DFT results

## C31H19N3 (Cc), -1% biaxial strain in the (001) plane
r²SCAN+D3(BJ) results
volume: 9.9 Å³/atom
lab value: unstrained C31H19N3 (Cc): volume 10.31 Å³/atom (102 K, diffraction)

## CaSn2Bi2 intermetallic (R-3m), -1% biaxial strain in the (10-10) plane
LDA results
volume: 30.1 Å³/atom